Calculated properties

formula & space group & theory & cell volume per atom [Å3/atom] & measured \\
\hline
NiRh2Se4 & C2/m & r2SCAN meta-GGA & 18.4 & volume 17.74 Å³/atom (diffraction) \\
EuH4B2O2 & P1 & r2SCAN meta-GGA & 9.1 & - \\